Calculated properties

DFT (PBEsol) gives tetragonal K₂MoF₅ (No. 123) (remark: not the ground state; doubtful: two programs disagree under PBEsol) a minimum optical phonon frequency ω_min at the Γ point (imaginary modes negative) of -60.99 cm⁻¹.
PBEsol+DMFT gives cubic FeMn (No. 221) a highest long-lived on-site d-electron moment in the paramagnetic (PM) phase of 2.598 μ_B and a max. d-shell μ_inst of 3.066 μ_B.
SOGGA gives cubic Pb₂AlNbO₆ (No. 225) a minimum optical phonon frequency ω_min at the Γ point (imaginary modes negative) of 32.11 cm⁻¹, a mean clamped-ion dielectric constant of 6.945, a static refractive index n(0) averaged over directions of 2.635 and a ne − no of 0.000.
r2SCAN meta-GGA gives Sr3Sc2O6 (I4/mmm) (+2.4% biaxial strain in the (001) plane) a mean atomic volume of 15.5 A^3/atom.
MS-B86bl predicts that K6Au2IBr3 (C2) (remark: doubtful: it includes the strain energy of another functional's geometry) has a formation energy from the elements of -1.20 eV/atom.
HSE06 hybrid DFT predicts that ZrAl3-type Pd3In (I4/mmm) (+1% uniaxial strain along [001]) has a minimum optical phonon frequency ω_min at the Γ point (imaginary modes negative) of 99.40 cm⁻¹.
EAM (force field) gives rhombohedral TaMo₆ (No. 166) (under biaxial strain of -2% in the (0001) plane) a minimum optical phonon frequency ω_min at the Γ point (imaginary modes negative) of 145.4 cm⁻¹.
DFT (PBEsol) predicts that monoclinic Sr₂Li₂HfSe₅ (No. 12) (under biaxial strain of -1.5% in the (001) plane) has a mean atomic volume of 23.2 A^3/atom.
DFT (PBEsol) gives RbK2ReO4 (I-4) a Debye temperature from elastic constants of 223.4 K.
PET-OMat-S (machine-learned potential) predicts that TaIrCu4 (F-43m) (remark: without LO-TO splitting) has a highest optical phonon frequency at Γ of 386 cm⁻¹.
PBEsol+DMFT gives quaternary Heusler MnCoNiSn (F-43m) (+1% biaxial strain in the (001) plane) a highest long-lived on-site d-electron moment in the paramagnetic (PM) phase of 3.627 μ_B and a max. d-shell μ_inst of 3.761 μ_B.
MS-B86bl gives monoclinic Ca₄PBiBr₂ (No. 10) a formation energy from the elements of -1.40 eV/atom.
DFT-LDA predicts that tetragonal P₂O₂Se (No. 139) has a mean atomic volume of 11.9 A^3/atom.
r2SCAN meta-GGA gives tetragonal Ge₂SiC (No. 115) (under uniaxial strain of +1.5% in the [110] direction) an electronic DOS in a window of about ±0.2 eV centered on the Fermi energy of 0.039 states/eV per atom, a strain-induced change in total energy of 1.826 meV atom⁻¹ and a uniaxial stress (+ tensile, − compressive) of 2.448 GPa.
DFT (PBEsol) predicts that orthorhombic zinc germanium dinitride ((001) in-plane biaxial strain of +2.25%, no out-of-plane cell relaxation) (remark: without LO-TO splitting) has a highest optical phonon frequency at Γ of 728 cm⁻¹. When unstrained ZnGeN2 (Pna21) is measured, the highest zone-centre phonon is 785.9 cm⁻¹ (single crystal, polarized micro-Raman).
r2SCAN+rVV10 predicts that rhombohedral silicon sesquitelluride (Si₂Te₃) (No. 166) has a mass per unit volume of 5.581 g/cm3, an average nearest-neighbour interatomic distance of 2.737 Å, a lattice parameter a of 3.900 Å, a c of 29.74 Å and a mean distance between the silicon site and the 6 closest atoms of 2.782 Å. Measurements on Si2Te3 (hexagonal, P-31c) find a density of 4.5 g/cm³.